Computed values

Within LDA, LiH (Fm-3m) (at 20 GPa) is found to have an isotropic Poisson ratio (VRH) of 0.175, a polycrystalline longitudinal sound velocity of 13.35 km/s, a polycrystalline transverse sound velocity of 8.376 km/s and an elastic-constant Debye temperature TD of 1551 K. Measurements on LiH (Fm-3m) at ambient pressure find a Poisson's ratio of 0.106 (isotropic average of measured elastic constants), a longitudinal speed of sound of 10.15 km/s (polycrystal, 298 K, 7Li isotope, Voigt average of single-crystal constants, ultrasound), a transverse speed of sound of 6.7 km/s (polycrystal, 298 K, 7Li isotope, shock waves) and a Debye temperature of 936 K (0 to 298 K, calorimetric, average over temperature range).
WTaGe2Si2 (P4mm, #99) was studied in PBEsol, where its isotropic Poisson ratio (VRH) equals 0.180, its polycrystalline longitudinal sound velocity equals 6.134 km/s, its polycrystalline transverse sound velocity equals 3.832 km/s and its elastic-constant Debye temperature TD equals 514.3 K.
cubic boron arsenide (F-43m, #216) was studied in PET-OMAD-S (machine-learned potential), where its isotropic Poisson ratio (VRH) equals 0.183, its polycrystalline longitudinal sound velocity equals 7.289 km/s, its polycrystalline transverse sound velocity equals 4.542 km/s and its elastic-constant Debye temperature TD equals 623.8 K. As measured, it has a Poisson's ratio of 0.22 (cubic) and a Debye temperature of 800 K (zincblende).
CsCl-type IrAl (at 10 GPa) was studied in PBE, where its isotropic Poisson ratio (VRH) equals 0.327, its polycrystalline longitudinal sound velocity equals 5.500 km/s, its polycrystalline transverse sound velocity equals 2.788 km/s and its elastic-constant Debye temperature TD equals 393.8 K.
Within PBEsol, antifluorite Li2S (Fm-3m) is found to have an isotropic Poisson ratio (VRH) of 0.185, a polycrystalline longitudinal sound velocity of 7.190 km/s, a polycrystalline transverse sound velocity of 4.470 km/s and an elastic-constant Debye temperature TD of 594.2 K.
Within PBEsol, B2 RuAl (Pm-3m) is found to have an isotropic Poisson ratio (VRH) of 0.279, a polycrystalline longitudinal sound velocity of 6.811 km/s, a polycrystalline transverse sound velocity of 3.773 km/s and an elastic-constant Debye temperature TD of 529.7 K. As measured, RuAl (Pm-3m) has a Poisson's ratio of 0.28 (polycrystal, experimental column of Table 8).
Within LDA, B1 rubidium hydride is found to have an isotropic Poisson ratio (VRH) of 0.222, a polycrystalline longitudinal sound velocity of 3.088 km/s, a polycrystalline transverse sound velocity of 1.846 km/s and an elastic-constant Debye temperature TD of 210.3 K.
Within PBEsol, rocksalt barium sulfide (Fm-3m, #225) (biaxial ε∥ = +1.5%, (111) plane) is found to have an isotropic Poisson ratio (VRH) of 0.256, a polycrystalline longitudinal sound velocity of 4.215 km/s, a polycrystalline transverse sound velocity of 2.415 km/s and an elastic-constant Debye temperature TD of 250.6 K.